formula; symmetry; system; theory; remark; result; experimental value
KNO2; Imm2; -; LDA; -; mean atomic volume 16.7 Å³/atom; KNO2 (Cm): volume = 18.41 Å³/atom (diffraction)
Al4ZnSb4S; R3m; +2.25% shear strain between [0001] and [1-100]; GGA-PBEsol; -; "elastic strain energy 1.059 meV/atom; tangential stress 0.547 GPa"; -
Fe3Ga; Immm; +1% uniaxial strain along [010]; GGA-PBEsol; -; mean atomic volume 11.6 Å³/atom; unstrained Fe3Ga (Pm-3m): volume = 12.67 Å³/atom (diffraction)
B3N2P; I-4m2; +1.5% biaxial strain in the (110) plane; r²SCAN; -; "elastic strain energy 6.593 meV/atom; mean in-plane stress σ∥ (positive = tensile) 9.382 GPa"; -
SnHfSi2O8; C2/m; -; GGA-PBEsol; -; bulk modulus B 249 GPa; -
Al2Ga2N3As; P3m1; -; SCAN+rVV10; doubtful: the cell isn't fully relaxed; mean atomic volume 13.4 Å³/atom; -
Ag5H4F; R-3m; -; SevenNet-l3i5 (machine-learned potential); -; lowest ω_opt(Γ) (< 0 if imaginary) -30.81 cm-1; -
RbCsH2I4; I422; -; MS0; doubtful; hole effective mass (harmonic mean over directions) 1.035 m₀; -
SnGe7C4; C2; -; PET-MAD-S 1.6 (machine-learned potential); doubtful: the cell is unstable against strain in DFT; "arithmetic mean of the Voigt and Reuss shear moduli 63.82 GPa; Young's modulus E in the Hill approximation 162.4 GPa; νH 0.272; aggregate compressional wave velocity VP 5.846 km s⁻¹; polycrystalline shear wave velocity 3.271 km s⁻¹; Debye temperature (elastic) 433.2 K"; -
PtTaHfSe6; P3m1; -; mBEEF; doubtful: it includes the strain energy of another functional's geometry; formation energy from the elements -0.80 eV atom⁻¹; -
AuKCl2; R-3m; -; PET-OMat-S (machine-learned potential); -; lowest ω_opt(Γ) (< 0 if imaginary) 73.54 cm-1; -
AlTi7N2; Fm-3m; -; PBEsol+DMFT; -; calculated E_gap 0.00 eV; -
MgV2Rh3; P4/mmm; -; optB88-vdW; -; average DOS within approximately ±0.2 eV of the Fermi level 1.188 states/eV per atom; -
Sn2K2PSb; P3m1; on the lattice of Rb2Sn2PSb; r²SCAN; -; lowest ω_opt(Γ) (< 0 if imaginary) 30.72 cm-1; -
SnPbCl2I2; P-1; -; HSE; -; calculated E_gap 2.98 eV; -
InTl2Mo3Hf6; Cmmm; -; PBEsol+DMFT; -; "largest long-lived d-shell local moment in the paramagnetic state 0.045 μ_B; largest instantaneous d-shell moment m_inst 1.675 μ_B; quasiparticle mass enhancement 1/Z 1.035"; -
MgHgZn2Te4; Cm; -; HSE; -; formation energy from the elements -0.62 eV atom⁻¹; -
W3Ru2C2N3; P-6m2; -; SCAN; -; mean atomic volume 10.1 Å³/atom; -
BaLu2Se4; Fd-3m; -; HSE; -; mean atomic volume 32.9 Å³/atom; BaLu2Se4 (Pnma): volume = 27.54 Å³/atom (293 K, diffraction)
KRbP2F8; C2; -; GGA-PBEsol; -; static dielectric constant 7.4; -
Ge2S2SeTe; P3m1; -; vdW-DF3-opt1; -; mean atomic volume 21.9 Å³/atom; -
SnGe4C; I-4m2; -; r²SCAN; without LO-TO splitting; highest optical phonon frequency at Γ 494 cm-1; -
Cu2Ag3; C2/m; -; r²SCAN; -; "ρ_calc 9.966 g/cc; average nearest-neighbour interatomic distance 2.683 Å; a 8.502 Å; b-axis length 3.998 Å; unit-cell edge length c 5.942 Å; conventional-cell β 132.0 deg"; -
B5N3PAs; Imm2; -; GW (G0W0@HSE06); -; calculated E_gap 1.61 eV; -